r²SCAN, Reuss's bound at 300 K run on Nd₂Zn₆Ge₃ [P6̄2m, No. 189] finished: r2SCAN Reuss-averaged bulk modulus at 300 K = 80.3 GPa
r²SCAN, Reuss's bound at 300 K run on Li₄NiGa₂ [R3̄m, No. 166] finished: r2SCAN Reuss-averaged bulk modulus at 300 K = 34.2 GPa
r²SCAN, Reuss's bound at 300 K run on Ca₃MgAl₆O₁₂ [R3m, No. 160] finished: r2SCAN Reuss-averaged bulk modulus at 300 K = 52.4 GPa
r²SCAN, Reuss's bound at 300 K run on Mg₂SiO₄ [P3̄m1, No. 164] finished: r2SCAN Reuss-averaged bulk modulus at 300 K = 114.7 GPa; vs experiment: Mg2SiO4 (Pnma): bulk modulus = 128.6 GPa (300 K, adiabatic)
r²SCAN, Reuss's bound at 300 K run on Hf₂Co₂SnSb [P4̄m2, No. 115] finished: r2SCAN Reuss-averaged bulk modulus at 300 K = 135.8 GPa
r²SCAN, Reuss's bound at 300 K run on Sc₄Ir₇Ge₆ [Im3̄m, No. 229] finished: r2SCAN Reuss-averaged bulk modulus at 300 K = 186.1 GPa
r²SCAN, Reuss's bound at 300 K run on ZnSe finished: r2SCAN Reuss-averaged bulk modulus at 300 K = 63.3 GPa; vs experiment: bulk modulus = 62 GPa (zincblende, ultrasonic)
r²SCAN+rVV10, Reuss's bound at 300 K run on Cs₂AgNbTe₄ [P1̄, No. 2] finished: r2SCAN Reuss-averaged bulk modulus at 300 K = 14.8 GPa
r²SCAN, Reuss's bound at 300 K run on BeMoO₄ [P3₁21, No. 152] finished: r2SCAN Reuss-averaged bulk modulus at 300 K = 14.3 GPa
r²SCAN, Reuss's bound at 300 K run on LaAlTeO₆ [P312, No. 149] finished: r2SCAN Reuss-averaged bulk modulus at 300 K = 143.8 GPa
r²SCAN, Reuss's bound at 300 K run on AlRhO3 [P63/mmc] finished: r2SCAN Reuss-averaged bulk modulus at 300 K = 235.1 GPa
r²SCAN, Reuss's bound at 300 K run on AlN [F4̄3m, No. 216] finished: r2SCAN Reuss-averaged bulk modulus at 300 K = 204.5 GPa; vs experiment: AlN (P63mc): bulk modulus = 201 GPa
r²SCAN, Reuss's bound at 300 K run on Nd₄Zn₁₂PbSnGe₄ [Pm, No. 6] finished: r2SCAN Reuss-averaged bulk modulus at 300 K = 72.6 GPa
r²SCAN, Reuss's bound at 300 K run on TaBO4 [I41/amd] finished: r2SCAN Reuss-averaged bulk modulus at 300 K = 284.4 GPa
r²SCAN+rVV10, Reuss's bound at 300 K run on Tl₅VO₅ [P1, No. 1] finished: r2SCAN Reuss-averaged bulk modulus at 300 K = 22.8 GPa
r²SCAN, Reuss's bound at 300 K run on NiZn₂ [Pnma, No. 62] finished: r2SCAN Reuss-averaged bulk modulus at 300 K = 131.5 GPa
r²SCAN, Reuss's bound at 300 K run on CaSnN₂ [R3̄m, No. 166] finished: r2SCAN Reuss-averaged bulk modulus at 300 K = 150.7 GPa
r²SCAN, Reuss's bound at 300 K run on Zn₂Ge₃O₈ [P4₃32, No. 212] finished: r2SCAN Reuss-averaged bulk modulus at 300 K = 158.1 GPa
r²SCAN, Reuss's bound at 300 K run on FeAlN₂ [P4̄m2, No. 115] finished: r2SCAN Reuss-averaged bulk modulus at 300 K = 187.6 GPa
r²SCAN, Reuss's bound at 300 K run on WRe₈C [Pmn2₁, No. 31] finished: r2SCAN Reuss-averaged bulk modulus at 300 K = 374.5 GPa
r²SCAN, Reuss's bound at 300 K run on MgCo₂O₄ [P4₁22, No. 91] finished: r2SCAN Reuss-averaged bulk modulus at 300 K = 193.3 GPa
r²SCAN, Reuss's bound at 300 K run on delafossite CuAlO₂ [R3̄m, No. 166] finished: r2SCAN Reuss-averaged bulk modulus at 300 K = 173.9 GPa; vs experiment: bulk modulus = 200 GPa (high-pressure X-ray diffraction)
r²SCAN, Reuss's bound at 300 K run on Ta4Rh2C [Fd-3m] finished: r2SCAN Reuss-averaged bulk modulus at 300 K = 258.7 GPa
r²SCAN, Reuss's bound at 300 K run on orthorhombic CoTe₂ [Pnnm, No. 58] finished: r2SCAN Reuss-averaged bulk modulus at 300 K = 70.6 GPa
r²SCAN, Reuss's bound at 300 K run on CaO finished: r2SCAN Reuss-averaged bulk modulus at 300 K = 111.1 GPa; vs experiment: bulk modulus = 117 GPa (rock salt, 298 K, adiabatic, pulse ultrasonics)
r²SCAN, Reuss's bound at 300 K run on KNa₄Ca₄(AsO₄)₄F [I4̄, No. 82] finished: r2SCAN Reuss-averaged bulk modulus at 300 K = 63.6 GPa
r²SCAN, Reuss's bound at 300 K run on Cu [Fm-3m] finished: r2SCAN Reuss-averaged bulk modulus at 300 K = 152.5 GPa; vs experiment: bulk modulus = 137.8 GPa
r²SCAN, Reuss's bound at 300 K run on CaZr₄As₅ [R3̄m, No. 166] finished: r2SCAN Reuss-averaged bulk modulus at 300 K = 98.6 GPa
r²SCAN, Reuss's bound at 300 K run on GaAsO₄ [P2₁/c, No. 14] finished: r2SCAN Reuss-averaged bulk modulus at 300 K = 200.6 GPa
r²SCAN, Reuss's bound at 300 K run on SrCu₄Zn₂ [P2₁/c, No. 14] finished: r2SCAN Reuss-averaged bulk modulus at 300 K = 67.1 GPa
r²SCAN, Reuss's bound at 300 K run on C40 TiSi2 [P6222] finished: r2SCAN Reuss-averaged bulk modulus at 300 K = 143.8 GPa; vs experiment: TiSi2 (Fddd): bulk modulus = 148.9 GPa (single crystal, Hill average of Nakamura's measured elastic constants)
r²SCAN, Reuss's bound at 300 K run on Ho₅Al₄ [P6₃/mcm, No. 193] finished: r2SCAN Reuss-averaged bulk modulus at 300 K = 57.6 GPa